We ran r2SCAN meta-GGA on trigonal Rb2PtC2 [P-3m1] and found that its ρ is 4.930 g/cm³, its avg. NN distance r_NN is 2.164 angstrom, its lattice parameter a is 5.400 angstrom, its unit-cell parameter c is 5.203 angstrom and its Rb-site bond length averaged over the 9 nearest neighbours is 3.396 angstrom. Measurements on it find a = 5.369, c = 5.224 Å (diffraction). When orthorhombic MgCd2PbO4 [Amm2] is calculated with DFT (PBE), the ρ is 6.213 g/cm³, the avg. NN distance r_NN is 2.141 angstrom, the lattice parameter a is 3.592 angstrom, the lattice parameter b is 8.799 angstrom, the unit-cell parameter c is 8.800 angstrom and the Pb-site bond length averaged over the 4 nearest neighbours is 2.368 angstrom. When cassiterite (tin dioxide) is calculated with DFT (PBE), the ρ is 6.680 g/cm³, the avg. NN distance r_NN is 2.084 angstrom, the lattice parameter a is 4.816 angstrom, the unit-cell parameter c is 3.230 angstrom and the Sn-site bond length averaged over the 6 nearest neighbours is 2.086 angstrom. As measured, it has a density of 7 g/cm³ (288 to 298 K) and a = 4.737, c = 3.186 Å (tetragonal). We ran DFT (PBEsol) on AgSbSe2 [P3m1] and found that its ρ is 5.563 g/cm³, its avg. NN distance r_NN is 2.601 angstrom, its lattice parameter a is 4.680 angstrom, its unit-cell parameter c is 6.100 angstrom and its Ag-site bond length averaged over the 4 nearest neighbours is 2.716 angstrom. Experiment gives AgSbSe2 (halite, Fm-3m) a density of 6.6 g/cm³.